Crystal, Symmetry, Case, Functional, Remark, Result, expt.
MoSiC2, "P-4m2, No. 115", "Nb_Mo, 1 in 8", DFT-PBE, doubtful: it includes the strain energy of another functional's geometry, energy of substitution -0.78 eV, -
TiPdSi2, "Pmc21, No. 26", -, DFT-PBEsol, -, unit-cell parameter a 3.726 Å; b-axis length 4.757 Å; c 6.532 Å; ρ_calc 6.036 g cm⁻³; ⟨dNN⟩ 2.440 Å; separation of the closest pair of atoms 2.434 Å, -
lithium metatitanate, "C2/c, No. 15", -, DFT-PBEsol, -, formation energy from the elements -2.74 eV/atom, Li2TiO3 (A): formation enthalpy = -1670.7 kJ/mol (298 K)
KAg2SbS4, "I-42m, No. 121", "Cd_Ag, 1 in 8", MACE-MPA-0 (machine-learned potential), -, energy of substitution -0.62 eV, -
NaBi3, "Pm-3m, No. 221", -, DFT-r2SCAN, -, unit-cell parameter a 4.932 Å; ρ_calc 8.996 g cm⁻³; ⟨dNN⟩ 3.487 Å; average distance from Bi to its 12 nearest neighbors 3.487 Å, -
ThGe2, Cmcm, "(001) surface, 6.0 Å film", DFT-r2SCAN, -, specific surface energy 1.15 J m-2, -
PtTe, "R-3m, No. 166", -, LDA (VWN), -, DOS near EF (about ±0.4 eV) 0.468 states/eV per atom, -
α-cristobalite silica, -, "(100)-oriented surface, 5.0 Å film", DFT (LDA), -, specific surface energy 0.90 J m-2, SiO2 (amorphous): mean surface energy = 0.26 J/m² (siloxane (Si-O-Si) surface)
Li2GaPTe, "P4/mmm, No. 123", "(110)-oriented surface, 5.0 Å film", DFT-PBE, doubtful: it includes the strain energy of another functional's geometry, specific surface energy 0.30 J m-2, -
Cd2ZnS2Se, "Imm2, No. 44", "(010)-oriented surface, 6.2 Å film", GLLB-SC, -, theoretical direct band gap 2.893 eV, -
GaAl7N8, Cm, "neutral Al vacancy (site 6 of 7), 32-atom cell", DFT-r2SCAN, -, theoretical E_gap (HOMO-LUMO) 0.475 eV, -
HfSnO4, "P21/c, No. 14", "(001)-oriented surface, 10.7 Å film", PBE0@PBE, -, theoretical direct band gap 4.904 eV, -
NbN, -, "(10-10) film, about 10 Å thick, with Hf for the outermost Nb", DFT-PBEsol, -, ⟨dNN⟩ 2.158 Å; thickness between the outermost atoms 9.114 Å; nearest-neighbour distance from a substitution site to the rest of the slab 2.141 Å, -
NbAl5, "P6322, No. 182", "(10-10)-oriented surface, 13.0 Å film", DFT-r2SCAN, -, specific surface energy 1.80 J m-2, -
ordered Ge0.5Si2.5N4, "Pm, No. 6", "C_N (site 6 of 8), 1 in 16", PBE0@PBE, -, theoretical widest gap in the density of states around EF 3.067 eV; theoretical E_gap (HOMO-LUMO) 2.579 eV; total spin moment per cell 1 Bohr magnetons; maximum site-projected spin moment 0.224 Bohr magnetons, -
Ba2Pb2ZrNb3O12, "I4mm, No. 107", -, DFT-PBE, doubtful: it includes the strain energy of another functional's geometry, formation energy from the elements -2.46 eV/atom, -
MoRu, "P-6m2, No. 187", "(11-20)-oriented surface, 6.9 Å film", DFT (LDA), -, vacuum work function 4.46 eV, -
AgCuAl, "P3m1, No. 156", "neutral V_Al, 27-atom cell, from the pure elements", PBE+rVV10L, doubtful: it includes the strain energy of another functional's geometry, E_f 0.95 eV, -
ordered In0.75Ga0.25Se0.5S0.5, "Pm, No. 6", -, PBE+D3(BJ), -, "mh* (harmonic average over directions) 0.198 mₑ; G_Hill 16.36 GPa; E_Hill 41.31 GPa; highest zone-center phonon frequency of the computed cell 299.0 cm⁻¹; energy of mixing ΔE_mix (reference states: In3GaSe4 and In3GaS4, both in space group Pm) 5.487 meV/atom", -
ordered Ge0.25Si0.75O2, "Pmmm, No. 47", "neutral V_Si (site 2 of 3), 36-atom cell, from the pure elements", DFT-PBE, doubtful: it includes the strain energy of another functional's geometry, E_f 13.91 eV, -
GaVSe4, "I-4, No. 82", -, PET-MAD-S 1.6 (machine-learned potential), -, compression modulus 18 GPa, -
RbAu, Pm-3m, "(110) surface, 11.9 Å film", HSE06@PBE, -, E_vac − E_VBM 3.75 eV, -
ordered Ge2.5Si0.5C, "P3m1, No. 156", "(11-20)-oriented surface, 9.0 Å film", DFT-PBEsol, -, specific surface energy 0.65 J m-2, -
ordered InP0.5As0.5, "P-4m2, No. 115", "neutral V_P, 32-atom cell, from the pure elements", PET-MAD-S 1.6 (machine-learned potential), -, E_f 2.62 eV, -
zinc silicate, "Pbam, No. 55", "(010)-oriented surface, 4.7 Å film", DFT-PBEsol, -, EA 3.47 eV, -
ε-tantalum nitride, "P-62m, No. 189", "(10-10)-oriented surface, 7.5 Å film", DFT-PBEsol, -, ⟨dNN⟩ 2.078 Å; film thickness measured between the outermost atomic centers 5.590 Å; separation of the closest pair of atoms 2.043 Å, -
ScZnInO4, "R3m, No. 160", "(11-20)-oriented surface, 6.8 Å film", DFT-PBEsol, -, theoretical band gap 1.83 eV, -
TiPtS3Te, -, 2D form, DFT (LDA), -, theoretical band gap 0.00 eV, -
ordered Au2PbAsP0.5Sb0.5, "Cm, No. 8", -, TPSS, -, DOS near EF (about ±0.4 eV) 0.367 states/eV per atom, -
rock-salt sodium fluoride, -, -, DFT-PBEsol, -, average volume per atom 12.7 A^3/atom, "volume = 12.49 Å³/atom (341 K, diffraction)"
ordered Hf0.5Zr0.5O2, "Pban, No. 50", -, DFT-r2SCAN, doubtful: it includes the strain energy of another functional's geometry, formation energy from the elements -3.82 eV/atom, -
Sn2Sb2Te5, "Cm, No. 8", "(010)-oriented surface, 6.2 Å film", DFT-PBEsol, -, ⟨dNN⟩ 2.842 Å; film thickness measured between the outermost atomic centers 3.856 Å; separation of the closest pair of atoms 2.755 Å, -